First-principles data

tetragonal Mn2OCl2 in I4/mmm, no. 139 | r²SCAN+U+rVV10 | enthalpy of formation -1.64 eV atom⁻¹
Tl2SiS3 in P-1 | DFT-r2SCAN | enthalpy of formation -0.70 eV atom⁻¹
tetragonal potassium strontium tantalum oxide (K2SrTa2O7) in I4/mmm, no. 139 | DFT-PBE | enthalpy of formation -2.74 eV atom⁻¹
RbBePO4 in Pna21 | PBE0 | enthalpy of formation -2.60 eV atom⁻¹
rhombohedral U5C3S2 in R-3m, no. 166 | DFT-r2SCAN | enthalpy of formation -0.86 eV atom⁻¹
rhombohedral lithium copper iron oxide (LiCuFe4O8) in R3m, no. 160 | DFT-r2SCAN | enthalpy of formation -1.52 eV atom⁻¹
orthorhombic vanadium molybdenum boride (V2MoB4) in Immm, no. 71 | DFT-r2SCAN | enthalpy of formation -0.70 eV atom⁻¹
triclinic CsSb2BSe5 in P-1, no. 2 | r²SCAN+rVV10 | enthalpy of formation -0.45 eV atom⁻¹
D023 titanium trialuminide in I4/mmm, no. 139 | DFT-PBE | enthalpy of formation -0.40 eV atom⁻¹; vs lab value: TiAl3 (γ, I4/mmm): formation enthalpy -142.3 kJ/mol
hexagonal intermetallic CaYIr3Al in P-6m2, no. 187 | DFT-r2SCAN | enthalpy of formation -0.81 eV atom⁻¹
orthorhombic intermetallic TmIrPt in Imma, no. 74 | DFT-PBE | enthalpy of formation -0.93 eV atom⁻¹
tetragonal Ra3Ag2O4Br2 in I4/mmm, no. 139 | rev-vdW-DF2 | enthalpy of formation -1.74 eV atom⁻¹
orthorhombic intermetallic MnRuAl in Cmmm, no. 65 | DFT-PBE | enthalpy of formation -0.38 eV atom⁻¹
orthorhombic barium lanthanum copper telluride (BaLaCuTe3) in Cmcm, no. 63 | DFT-PBE | enthalpy of formation -1.31 eV atom⁻¹
triclinic strontium hafnium nitride (Sr4HfN4) in P-1, no. 2 | DFT-PBE | enthalpy of formation -0.95 eV atom⁻¹
tetragonal Y2BeB2O7 in P-42_1m, no. 113 | DFT-r2SCAN | enthalpy of formation -3.30 eV atom⁻¹
tetragonal intermetallic CsRaBi in P4/nmm, no. 129 | DFT-PBE | enthalpy of formation -0.62 eV atom⁻¹
tetragonal intermetallic Ca2MgFeSn2 in P4/nmm, no. 129 | DFT-r2SCAN | enthalpy of formation -0.46 eV atom⁻¹
Cs2CuO2 in Ibam | r²SCAN+rVV10 | enthalpy of formation -1.09 eV atom⁻¹
stannite copper iron tin sulphide | DFT-r2SCAN | enthalpy of formation -0.48 eV atom⁻¹; vs lab value: formation enthalpy -417.3 kJ/mol (298.15 K, calorimetry of reaction from binary sulfides)
Ba2SiTe4 in P21/m | DFT-PBE | enthalpy of formation -1.08 eV atom⁻¹
trigonal sodium thiochromite in P-3m1, no. 164 | r²SCAN+rVV10 | enthalpy of formation -1.27 eV atom⁻¹
hexagonal iron monoaluminide in P6/mmm, no. 191 | DFT-r2SCAN | enthalpy of formation -0.13 eV atom⁻¹; vs lab value: FeAl (Pm-3m): formation enthalpy -51.1 kJ/mol (298 K)
cubic BPS3 in P2_13, no. 198 | r²SCAN+rVV10 | enthalpy of formation -0.32 eV atom⁻¹